First-principles data

Calculations on TiW4C5 (space group Amm2, orthorhombic) with r²SCAN (remark: the magnetic order is undecided) yield a magnetic moment per atom of 0.08 μ_B/atom.

With r²SCAN, we obtain for Mo3C2 (space group R-3c) a calculated density of 8.86 g/cm^3, a formation energy ΔE_cp relative to the most competing phases of 75 meV/atom, a cohesion energy of 6.48 eV/atom and a D(E_F) of 0.75 per eV per atom.

Calculations on Ni2Pt (space group Immm, orthorhombic) with r²SCAN yield a mean atomic volume of 12.3 Å^3/atom.

Calculations on Sr3RhSn3 (space group C2/m, monoclinic) with r²SCAN yield an average energy of a set of vacancies of 1.31 eV.

With HSE06, we obtain for Al2Te3 (space group Cmc21, orthorhombic) a computed smallest direct gap of 2.60 eV and a calculated density of 4.42 g/cm^3. When Al2Te3 (defect wurtzite) is measured, the density is 4.5 g/cm³. When Al2Te3 (wurtzite, P63mc) is measured, the optical gap is 2.2 eV (300 K).

Calculations on KNaMgSnSe4 (space group C2/c, monoclinic) with r²SCAN+rVV10 yield a mean atomic volume of 28.6 Å^3/atom.

Calculations on Zr3TiSn4O12 (space group R-3, rhombohedral) with r²SCAN yield a ΔH_f of -2.63 eV/atom.

With r²SCANh, we obtain for Mg13BeSn13SiP28 (space group C2) a mean atomic volume of 24.1 Å^3/atom.

Calculations on LiSr7GdMg7O16 (space group Pm, monoclinic) with r²SCAN yield a modulus of rigidity of 66 GPa and a Young's modulus of 166 GPa.

With HSE06+D3, we obtain for HfSnS3 (space group R-3, rhombohedral) a mean atomic volume of 23.4 Å^3/atom. In experiments on HfSnS3 (Pnma), the volume is 23.42 Å³/atom (diffraction).

With HSE06, we obtain for Ba2RuO3 (space group Immm, orthorhombic) a computed smallest direct gap of 1.69 eV.

Calculations on Lu6PtCl10 (space group P-1, triclinic) with the study of doping limits (r²SCAN+rVV10, against HSE06's band edges) yield a VBM-referenced Fermi energy at the hole-doping limit of -0.76 eV.

With r²SCAN, we obtain for IrZn (space group P-6m2, hexagonal) a bulk elastic modulus of 234 GPa.

Calculations on the (13-41) surface plane of Na6SrTh6F30 (space group R-3, rhombohedral) with r²SCAN+rVV10 (remark: perhaps lowered by a distortion) yield a specific surface energy of 0.82 J/m^2.

Calculations on an isolated Cu impurity in Mg2HfTi2CN4 (space group R-3m, rhombohedral) with r²SCAN yield a dilute heat of solution of Cu of 2.50 eV, a Cu solution enthalpy at saturation of 2.61 eV, a change in supercell volume due to one Cu atom of 9.4 Å^3 and a solution enthalpy difference (at saturation minus from the element) of 0.11 eV.

With HSE06, we obtain for BiSc3(BO3)4 (space group R32, rhombohedral) a computed smallest direct gap of 5.37 eV and a bandgap calculated with spin–orbit coupling (SOC) of 4.14 eV.

Calculations on rutile-type SiO2 with r²SCAN yield a bulk elastic modulus of 311 GPa. Experimentally, SiO2 (P42/mnm) has a bulk modulus of 306 GPa (stishovite, adiabatic).

Calculations on TlPbSbO6 (space group P312, trigonal) with r²SCAN yield a modulus of rigidity of 48 GPa and a Young's modulus of 128 GPa.

With r²SCAN, we obtain for double perovskite Ca3WO6 a calculated density of 5.17 g/cm^3, a formation energy ΔE_cp relative to the most competing phases of 8 meV/atom and a cohesion energy of 6.19 eV/atom.

Calculations on Ba23Sr6ZnO30 (space group P1) with PBE0 yield a calculated density of 5.79 g/cm^3.

With r²SCAN, we obtain for CuSc7Zr8N16 (space group P-3m1, trigonal) a surface energy of the most stable facet and termination in the N-rich limit of 1.34 J/m^2 and a Φ (lowest-energy face, lowest-energy termination, N-rich limit) of 3.65 eV.

With HSE06+D3, we obtain for Li4MgAs2 (space group R-3m, rhombohedral) a computed bandgap energy of 1.00 eV.

With r²SCAN+rVV10, we obtain for the (111) surface plane of Zn2InCl5 (space group Fd-3m, cubic) a VBM depth below vacuum of 6.13 eV.

With r²SCANh, we obtain for Ga16Al15Si2As31 (space group R3m, rhombohedral) a bandgap calculated with spin–orbit coupling (SOC) of 1.25 eV, a calculated density of 4.47 g/cm^3 and a formation energy ΔE_cp relative to the most competing phases of 17 meV/atom.